According to hybrid DFT (HSE06), a neutral zinc vacancy (site 4 of 5) in Zn7NiY2 (space group P-4m2) (supercell size: 30 atoms, reference: pure elements) (remark: doubtful: it includes the strain energy of another functional's geometry) has a formation energy E_f of 0.41 eV. At the DFT (r2SCAN) level, a neutral lanthanum vacancy (8-fold site) in ordered Mg0.75Zn0.25La (space group P4/mmm) (32-atom host supercell) shows an average outward displacement of the defect's nearest neighbors of -0.332 Å and a displacement d_max of the most displaced host atom of 0.344 Å. At the vdW-DF3-opt1 level, Li2TeCl6 (space group P-31m) shows a hole effective mass (harmonic mean over directions) of 2.859 m0. According to rev-vdW-DF2, the (100) surface plane of Ni3Ge (space group I4/mmm) (9.0 Å slab) has a work function of 4.98 eV. According to hybrid DFT (HSE06), the (0001) surface of YBiO3 (space group R-3) (14.8 Å film) has a surface energy γ of 1.16 J/m^2. According to hybrid DFT (HSE06), B-tantalum pentoxide has a calculated E_gap of 4.67 eV. As measured, Ta2O5 (Amm2) has a band gap of 4.0 eV (powder, diffuse reflectance). At the DFT (PBEsol) level, the (110) surface plane of InAgPtSc (space group F-43m) (7.0 Å slab) shows a work function of 4.24 eV. According to DFT (PBEsol), Au4RhY5 (space group P4/mmm) has a density of electronic states g(E) within roughly 0.2 eV on either side of the Fermi level of 0.644 states/eV per atom. At the hybrid DFT (HSE06) level, the (100) surface plane of VZn2AcN4 (space group I-42m) (5.3 Å slab) shows a calculated E_gap of 1.35 eV. According to DFT (PBEsol), MoTa4 (space group I4/mmm) has a density of electronic states g(E) within roughly 0.2 eV on either side of the Fermi level of 1.137 states/eV per atom. At the optB88-vdW level, HfAgZn14 (space group Amm2) shows a density of electronic states g(E) within roughly 0.4 eV on either side of the Fermi level of 0.289 states/eV per atom. At the hybrid DFT (HSE06) level, the (101) surface plane of AuCo2Zr2 (space group P4/mbm) (10.3 Å slab) (remark: doubtful: it includes the strain energy of another functional's geometry) shows a surface energy γ of 1.95 J/m^2.